Simulation summary

| Compound | Symmetry | Case | Theory | Remark | Result | measured |
|---|---|---|---|---|---|---|
| (11-20)-oriented Al2NP surface | R3m | 8.6 Å slab | HSE06 | - | electron affinity χ 4.01 eV | - |
| Ir-Ni-Au compound IrNi2Au | Pmmm | (110) face, 8.7 Å slab | PBEsol | - | work function Φ 5.36 eV | - |
| ordered Sn0.25Si0.25Ge0.5 | R3m | - | PBE | - | length of lattice vector a 4.173 Å; lattice parameter c 20.52 Å | - |
| ordered LiTa0.5Nb0.5O3 | R3 | neutral antisite Nb on the Ta sublattice, 40-atom cell, chemical potentials of the pure elements | PBE | doubtful: it includes the strain energy of another functional's geometry | ΔEf 0.71 eV | - |
| Li-Mg-Pt compound LiMg2Pt | Fm-3m | neutral Li vacancy, simulation box of 32 atoms | r²SCAN+rVV10 | - | mean density of states in a window of roughly ±0.4 eV centred on EF 0.330 states/eV per atom | - |
| CsBSe3 | P21/c | - | PBE | - | calculated minimum direct band gap 1.723 eV | - |
| BiNbSe4 (bismuth niobium selenide) | - | two-dimensional crystal | HSE06 | - | calculated energy gap 0.00 eV | - |
| ZrTiPt2Si2 | Pmn21 | (100) surface, 3.8 Å film | PBEsol | - | surface energy 2.34 J/m^2 | - |
| ordered Cd0.5Zn0.5Al2O4 | Cm | neutral O vacancy (site 2 of 8), 28-atom cell, chemical potentials of the pure elements | MACE-MPA-0 (machine-learned potential) | - | ΔEf 5.55 eV | - |
| Ti5Pd3Si8 (titanium palladium silicide) | Pm | substitutional Au impurity at the Pd site (site 1 of 3), 1 in every 6 substituted | PET-OMat-S+D3(BJ) (machine-learned potential) | - | substitutional energy 1.48 eV | - |
| RuS2 (ruthenium sulfide) | Pnnm | (001) face, 14.4 Å slab | PET-OMAD-S (machine-learned potential) | - | surface energy 1.60 J/m^2 | - |
| ordered InSe0.75S0.25 | C2/m | two-dimensional crystal, 2-layer | LDA | - | IP 5.92 eV | - |
| Ti2CN | I41/amd | substitutional As impurity at the N site, 1 in every 8 substituted | r2SCAN | - | mean density of states in a window of roughly ±0.4 eV centred on EF 0.303 states/eV per atom | - |
| Zr3InCN3 | P4/mmm | - | PBEsol | - | calculated energy gap 0.00 eV | - |
| MoSTe | Cm | sheet, 2 layers | PBE+D3(BJ) | - | energy of cleavage 0.56 J/m^2 | - |
| (110)-oriented rock-salt PbS surface | - | 6.3 Å slab | PBEsol | - | surface energy 0.65 J/m^2 | - |
| LaTaO4 | Cmc21 | (010) surface, 15.0 Å film | PBE | - | electron affinity χ 2.80 eV | - |
| wurtzite CdTe | P63mc | (11-20) surface, 11.7 Å film | PBE0@PBE | - | electron affinity χ 3.44 eV | CdTe (F-43m): electron affinity 4.28 eV |
| NaCoF4 (sodium cobalt fluoride) | Cmmm | - | PBEsol | - | calculated largest energy gap near the Fermi level 0.968 eV; calculated energy gap between occupied and unoccupied states 0.409 eV | - |
| RbO3Cl | R3m | (11-20) surface, 12.1 Å film | PBE | - | ⟨dNN⟩ 1.812 Å; extent of the slab's atomic coordinates along the surface normal 10.85 Å; closest atom–atom distance 1.514 Å | - |
| (11-20)-oriented ordered Ga0.5Al0.5P surface | R3m | 9.7 Å slab | PBE | - | ⟨dNN⟩ 2.360 Å; extent of the slab's atomic coordinates along the surface normal 8.180 Å; closest atom–atom distance 2.336 Å | - |
| (11-20)-oriented ordered Mg0.5Cd0.5Se surface | R3m | 4.3 Å slab | revPBE+D3(BJ) | - | electron affinity χ 3.28 eV | - |
| (11-20)-oriented ordered Hg0.5Zn0.5Te surface | R3m | 4.4 Å slab | HSEsol | - | calculated minimum direct band gap 2.465 eV | - |
| SnGe2Te2Se | P1 | - | LDA | doubtful: it includes the strain energy of another functional's geometry | mixing enthalpy with respect to Cm SnGe2Te3 and Cm SnGe2Se3 10.55 meV/atom | - |